Ag2O3 (space group Fdd2) by PBEsol => volume 12.3 Å³ per atom; vs observed: volume = 12.36 Å³/atom (diffraction)
SrGe<sub>2</sub>O<sub>5</sub> (space group No. 15), substitutional Lu on the Sr site (LuSr), 1 in every 4 substituted by TASK => calculated widest gap near the Fermi level 3.814 eV, calculated gap between filled and empty levels 0.000 eV
TaMoReS6 (space group Cm) by HSE06+D3 => volume 18.1 Å³ per atom
Ti<sub>10</sub>PdSb<sub>5</sub> (space group No. 5), neutral C at an interstitial site (C<sub>i</sub>), 32-site supercell by PBEsol => density of states within about 0.4 eV of the Fermi level 0.917 states/eV per atom
ordered GaP<sub>0.5</sub>Sb<sub>0.5</sub> (010) surface (space group No. 12), 7.3-Å-thick slab by OFR2 (remark: doubtful) => density of states within about 0.2 eV of the Fermi level 0.382 states/eV per atom
Sc<sub>5</sub>Si<sub>3</sub> (space group No. 193), substitutional Lu on the Sc site (LuSc) (15-fold site), 1 in every 30 substituted by r2SCAN => density of states within about 0.4 eV of the Fermi level 0.599 states/eV per atom
Ba<sub>2</sub>Mg<sub>6</sub>Ge<sub>3</sub> (space group No. 157), substitutional Sn on the Ge site (SnGe), 1 in every 9 substituted by r2SCAN+SOC => density of states within about 0.4 eV of the Fermi level 0.354 states/eV per atom
hexagonal Hf3Zr3AlBi2 (space group P-62m, no. 189), neutral antisite Zr on the Bi sublattice (Zr_Bi), 27-atom host supercell, chemical potentials taken from the elemental phases by PBEsol => formation energy 2.98 eV
MgAs<sub>2</sub> (space group No. 98) by r2SCAN => lattice constant a 7.946 Å, lattice constant c 4.602 Å
Ba<sub>2</sub>CaF<sub>6</sub> (space group No. 71), substitutional Sr on the Ba site (SrBa), 1 in every 8 substituted by PBEsol => substitution energy -0.16 eV
Ba<sub>5</sub>SnS<sub>6</sub> (space group No. 12), neutral Ba self-interstitial (Ba<sub>i</sub>), 36-atom supercell, referenced to the pure elements by optB88-vdW => formation energy 0.21 eV
Li<sub>2</sub>Ba<sub>2</sub>SbBi (space group No. 187) by PBEsol => elastic Debye temperature 218.6 K
Au<sub>2</sub>Ag<sub>8</sub>Zn (space group No. 12) by r2SCAN => density of states within about 0.4 eV of the Fermi level 0.254 states/eV per atom
TbCuSb<sub>2</sub> (space group No. 129) by PBEsol => volume 21.8 Å³ per atom; vs observed: volume = 22.33 Å³/atom (diffraction)
CsIn3 (space group F222), Sn substituting for In (6-fold site), 1 in 18 by AM05 (remark: doubtful: it includes the strain energy of another functional's geometry) => substitution energy 0.19 eV
rutile nickel fluoride, substitutional In on the Ni site (InNi), 1 in every 8 substituted by PBEsol => substitution energy -1.13 eV